First-principles data

lead metastannate (space group R-3), +4.5% uniaxial strain parallel to [1-100]; r2SCAN (remark: doubtful); E_strained − E_unstrained: 12.31 meV per atom
ScVIr6 (space group P4/mmm); TPSS; density of states N(E) averaged over approximately E_F ± 0.2 eV: 0.760 states/eV per atom
Ta3Mo5 (space group Imm2), external pressure of 4 GPa; r2SCAN+rVV10; cell volume per atom: 16.0 Å³/atom
yttrium monotelluride (space group P-6m2); HSE06; cell volume per atom: 29.3 Å³/atom [experiment: YTe (Fm-3m): volume 28.57 Å³/atom (diffraction)]
MoRhNi2 (space group P4/mmm); PET-OMat-S (machine-learned potential); lowest Γ-point phonon frequency excluding acoustic modes (imaginary reported as negative): 122.4 cm⁻¹
AuIF6 (space group Immm); vdW-DF3-opt2 (remark: doubtful); orientationally averaged effective hole mass (harmonic average): 0.514 m0
Sc5FePd4 (space group P4/mmm); r2SCAN; cell volume per atom: 17.2 Å³/atom
Na2YBiTe4 (space group P2/m); PBEsol (remark: without LO-TO splitting); ω_max(Γ): 172 cm⁻¹
Y2CoCrO6 (space group R-3); PBEsol+U+SOC; total magnetic moment per atom: 0.30 μ_B/atom
S (space group Cmcm); r2SCAN+D3(BJ); median of the optical transition energies: 3.420 eV
Mg2Al2MnS6 (space group C2/m); r2SCAN; cell volume per atom: 17.9 Å³/atom
body-centered cubic palladium; SevenNet-l3i5 (machine-learned potential); cell volume per atom: 15.6 Å³/atom [experiment: Pd (Fm-3m): volume 14.75 Å³/atom (diffraction)]
C16H8F6O6S2 (space group P-1), external pressure of 1.5 GPa; N12; calculated bandgap energy: 1.87 eV
Y3Pd2In3 (space group P-62m), -2.4% biaxial strain in the (0001) plane, other dimensions held; HSEsol; density of states N(E) averaged over approximately E_F ± 0.2 eV: 0.474 states/eV per atom; E_strained − E_unstrained: 17.38 meV per atom; average of the two in-plane principal stresses (tension taken as positive): -5.559 GPa
Cu4Hg2SnGeSe8 (space group Amm2), keeping the Cu4Hg2SnGeS8 lattice; WC; calculated bandgap energy: 0.00 eV
Mg3Cd3S4Se2 (space group P3m1), +3% equibiaxial strain in (0001), other strain components zero; PBEsol; calculated min. direct gap: 1.257 eV
Ba2AlGaSn2H2 (space group P3m1), +1.5% uniaxial strain parallel to [0001]; PET-OMAD-S (machine-learned potential); cell volume per atom: 23.5 Å³/atom
Ag4CrNi3O8 (space group R-3m); r2SCAN; total magnetic moment per atom: 0.38 μ_B/atom
Ta2NbPO10 (space group Cm); PBEsol; ΔH_f: -2.61 eV per atom
C4H5NO4Se (space group P-1), +2.4% uniaxial deformation along [010], cell otherwise fixed; DD-PBE0; calculated bandgap energy: 5.70 eV
La2Mo2C3 (space group C2/m); SevenNet-l3i5 (machine-learned potential); incompressibility: 108 GPa
Pt2TiTeSe5 (space group Cm); optPBE-vdW (remark: doubtful: it relaxed to a cell whose proportions differ from the given one's by over 8%); cell volume per atom: 24.4 Å³/atom
C2H8CdI2N4O2 (space group P2_1/c); DD-RSH-CAM; calculated bandgap energy: 5.51 eV
zinc aluminate spinel (space group Fd-3m), +0.5% uniaxial strain parallel to [110]; PET-OMat-S (machine-learned potential); cell volume per atom: 9.8 Å³/atom [experiment: unstrained ZnAl2O4 (Fd-3m): volume 9.44 Å³/atom (diffraction)]